First-principles data

Formula; Space group; System; Theory; Remark; Result; experimental value
Ce2GeCl2; P-3m1; at 4 GPa; rev-vdW-DF2; -; "unit-cell edge length a 4.205 Å; c lattice constant 8.187 Å; mass density 5.614 g/cc; mean nearest-neighbor separation 2.840 Å; distance from germanium to the closest atom in its first coordination shell 2.930 Å; d_max from Ge to its first coordination shell 2.930 Å"; -
Fe4Si4U; I4/m; -; GGA-PBEsol; not the ground state; "unit-cell edge length a 7.564 Å; c lattice constant 4.132 Å; mass density 8.060 g/cc; mean nearest-neighbor separation 2.319 Å; d_max from U to its first coordination shell 3.145 Å"; -
C18H10Cl2O2S2; P2_1/c; -; r2SCAN+D3(BJ); -; "unit-cell edge length a 4.686 Å; unit cell dimension b 15.85 Å; c lattice constant 10.12 Å; mass density 1.750 g/cc; mean nearest-neighbor separation 1.266 Å; lattice parameter β (conventional cell) 96.74 °"; a = 4.646, b = 15.943, c = 10.191 Å (single crystal, 130 K, single-crystal X-ray diffraction, on the paper's own axes)
AlAs6GaIn4; Cm; ε_biax = -1.6% in the (001) plane; r²SCAN; -; "unit-cell edge length a 18.11 Å; unit cell dimension b 4.144 Å; c lattice constant 8.506 Å; mass density 5.369 g/cc; mean nearest-neighbor separation 2.536 Å; distance from indium to the closest atom in its first coordination shell 2.599 Å"; -
In3Pt2; P-3m1; uniaxial strain ε = -4.5% along [0001]; r²SCAN; -; "unit-cell edge length a 4.646 Å; c lattice constant 5.334 Å; mass density 12.23 g/cc; mean nearest-neighbor separation 2.669 Å; distance from platinum to the closest atom in its first coordination shell 2.634 Å; d_max from Pt to its first coordination shell 3.160 Å"; unstrained In3Pt2 (D5_13, P-3m1): a = 4.53, c = 5.51 Å
AlN3Ti4; P6_3/mmc; -; GGA-PBEsol; -; "unit-cell edge length a 2.965 Å; c lattice constant 23.25 Å; mass density 4.885 g/cc; mean nearest-neighbor separation 2.165 Å; distance from nitrogen to the closest atom in its first coordination shell 2.050 Å; d_max from N to its first coordination shell 2.119 Å"; a = 2.991, c = 23.4 Å (hexagonal), density 4.6 g/cm³ (polycrystal, under 1 vol% TiN)
MoCuAl2; P4/mmm; -; r²SCAN; -; "unit-cell edge length a 3.983 Å; c lattice constant 3.506 Å; mass density 6.373 g/cc; mean nearest-neighbor separation 2.653 Å; distance from molybdenum to the closest atom in its first coordination shell 2.653 Å; d_max from Mo to its first coordination shell 2.817 Å"; -
Mn4PbSc4Si3; I4mm; NM calculation; GGA-PBEsol; -; "unit-cell edge length a 5.372 Å; c lattice constant 13.48 Å; mass density 5.899 g/cc; mean nearest-neighbor separation 2.471 Å"; -
CaIrO3; P6_322; under 2 GPa; r²SCAN; -; "unit-cell edge length a 5.439 Å; c lattice constant 5.181 Å; mass density 7.012 g/cc; mean nearest-neighbor separation 2.085 Å; distance from iridium to the closest atom in its first coordination shell 2.019 Å; d_max from Ir to its first coordination shell 2.019 Å"; -
AgAuLa2Mg4; Amm2; ε_biax = +1.2% in the (010) plane; r²SCAN; -; "unit-cell edge length a 8.247 Å; unit cell dimension b 13.68 Å; c lattice constant 10.70 Å; mass density 5.613 g/cc; mean nearest-neighbor separation 2.886 Å; distance from silver to the closest atom in its first coordination shell 2.822 Å"; -
Mg6O8Ti; Fm-3m; -; HSE; -; "unit-cell edge length a 8.423 Å; mass density 3.575 g/cc; mean nearest-neighbor separation 2.031 Å; distance from magnesium to the closest atom in its first coordination shell 2.106 Å; d_max from Mg to its first coordination shell 2.112 Å"; -
CdGeI4; C2/m; -; r2SCAN+rVV10; -; "unit-cell edge length a 15.64 Å; unit cell dimension b 4.245 Å; c lattice constant 7.331 Å; mass density 5.338 g/cc; mean nearest-neighbor separation 3.002 Å; lattice parameter β (conventional cell) 117.7 °"; -
AsIn6P3Sb2; P3m1; -; r²SCAN; -; "unit-cell edge length a 4.348 Å; c lattice constant 21.40 Å; mass density 5.215 g/cc; mean nearest-neighbor separation 2.614 Å"; -
As4Hg2SiSn; C2; -; GGA-PBEsol; -; "unit-cell edge length a 8.480 Å; unit cell dimension b 11.58 Å; c lattice constant 5.996 Å; mass density 6.758 g/cc; mean nearest-neighbor separation 2.476 Å"; -
Al6PtRh5; Cmmm; -; r²SCAN; -; "unit-cell edge length a 4.135 Å; unit cell dimension b 12.41 Å; c lattice constant 6.275 Å; mass density 8.986 g/cc; mean nearest-neighbor separation 2.579 Å"; -
Mn3TiV6Zr2; Immm; -; r²SCAN; -; "unit-cell edge length a 4.274 Å; unit cell dimension b 8.841 Å; c lattice constant 9.008 Å; mass density 6.837 g/cc; mean nearest-neighbor separation 2.524 Å; distance from vanadium to the closest atom in its first coordination shell 2.440 Å"; -
MgGeAs2; I-42d; -; GGA-PBEsol; -; "unit-cell edge length a 5.974 Å; c lattice constant 11.06 Å; mass density 4.151 g/cc; mean nearest-neighbor separation 2.484 Å"; -
SSeSnZn; P3m1; -; r2SCAN+rVV10; -; "unit-cell edge length a 3.858 Å; c lattice constant 15.87 Å; mass density 4.791 g/cc; mean nearest-neighbor separation 2.482 Å; distance from selenium to the closest atom in its first coordination shell 2.697 Å; d_max from Se to its first coordination shell 2.698 Å"; -
RuIr; P-3m1; -; r²SCAN; -; "unit-cell edge length a 2.724 Å; c lattice constant 8.679 Å; mass density 17.47 g/cc; mean nearest-neighbor separation 2.641 Å; distance from iridium to the closest atom in its first coordination shell 2.675 Å; d_max from Ir to its first coordination shell 2.764 Å"; -
Ni2SnU; Fm-3m; -; r²SCAN; -; "unit-cell edge length a 6.422 Å; mass density 11.89 g/cc; mean nearest-neighbor separation 2.781 Å"; a = 6.485 Å (diffraction)
As2B5PSb2; Imm2; -; r²SCAN; -; "unit-cell edge length a 3.475 Å; unit cell dimension b 3.478 Å; c lattice constant 24.75 Å; mass density 5.310 g/cc; mean nearest-neighbor separation 2.102 Å"; -
GdNbO4; I4_1/a; ε_biax = -1.2% in the (001) plane; GGA-PBEsol; -; "unit-cell edge length a 5.158 Å; c lattice constant 11.12 Å; mass density 7.054 g/cc; mean nearest-neighbor separation 1.945 Å; distance from niobium to the closest atom in its first coordination shell 1.868 Å; d_max from Nb to its first coordination shell 1.868 Å"; -
CsI6MnSc; P312; ε_biax = -1.5% in the (0001) plane; GGA-PBEsol; -; "unit-cell edge length a 7.208 Å; c lattice constant 8.891 Å; mass density 4.127 g/cc; mean nearest-neighbor separation 2.950 Å; distance from manganese to the closest atom in its first coordination shell 2.842 Å; d_max from Mn to its first coordination shell 2.842 Å"; -
Au3Cu7; C2/m; -; r²SCAN; -; "unit-cell edge length a 13.64 Å; unit cell dimension b 3.771 Å; c lattice constant 5.337 Å; mass density 12.83 g/cc; mean nearest-neighbor separation 2.613 Å; lattice parameter β (conventional cell) 102.3 °"; -
Cr4P7Sb; P1; under 10 GPa; r²SCAN; -; "unit-cell edge length a 4.390 Å; unit cell dimension b 6.048 Å; c lattice constant 6.377 Å; mass density 5.906 g/cc; mean nearest-neighbor separation 2.297 Å; distance from antimony to the closest atom in its first coordination shell 2.326 Å"; -
PdV5; P4/mmm; ε_biax = -0.8% in the (001) plane; r²SCAN; -; "unit-cell edge length a 2.977 Å; c lattice constant 9.105 Å; mass density 7.431 g/cc; mean nearest-neighbor separation 2.556 Å; distance from vanadium to the closest atom in its first coordination shell 2.515 Å; d_max from V to its first coordination shell 2.977 Å"; -
S2Sc4Te; Cmcm; ε_biax = +1.5% in the (010) plane; r²SCAN; -; "unit-cell edge length a 3.808 Å; unit cell dimension b 12.02 Å; c lattice constant 12.68 Å; mass density 4.255 g/cc; mean nearest-neighbor separation 2.578 Å; distance from scandium to the closest atom in its first coordination shell 2.499 Å"; -
NiSi4TiW2; Pm; -; GGA-PBEsol; -; "unit-cell edge length a 4.794 Å; unit cell dimension b 4.075 Å; c lattice constant 5.651 Å; mass density 9.004 g/cc; mean nearest-neighbor separation 2.401 Å; lattice parameter β (conventional cell) 101.5 °"; -
B2Fe2Hf; I4/mmm; ε_biax = +0.75% in the (001) plane; GGA-PBEsol; -; "unit-cell edge length a 3.395 Å; c lattice constant 8.835 Å; mass density 10.17 g/cc; mean nearest-neighbor separation 2.108 Å; distance from hafnium to the closest atom in its first coordination shell 2.574 Å; d_max from Hf to its first coordination shell 2.786 Å"; -
Hg2Mg2SnTe5; R3m; -; r²SCAN; -; "unit-cell edge length a 4.303 Å; c lattice constant 53.12 Å; mass density 7.056 g/cc; mean nearest-neighbor separation 2.994 Å"; -
LuO3Y; Pnma; -; r²SCAN; -; "unit-cell edge length a 5.866 Å; unit cell dimension b 8.267 Å; c lattice constant 5.585 Å; mass density 7.648 g/cc; mean nearest-neighbor separation 2.197 Å; distance from lutetium to the closest atom in its first coordination shell 2.177 Å"; -
Bi2Ge3Te6; R3m; under 0.5 GPa; r2SCAN+rVV10; -; "unit-cell edge length a 4.231 Å; c lattice constant 64.08 Å; mass density 7.029 g/cc; mean nearest-neighbor separation 2.933 Å; mean distance between the Te site and its first-shell neighbors 3.051 Å"; "Bi2Ge3Te6 (R3m) at ambient pressure: density 7.15 g/cm³ (directly measured density); Bi2Ge3Te6 (R3m) at ambient pressure: a = 4.273 Å (powder X-ray diffraction)"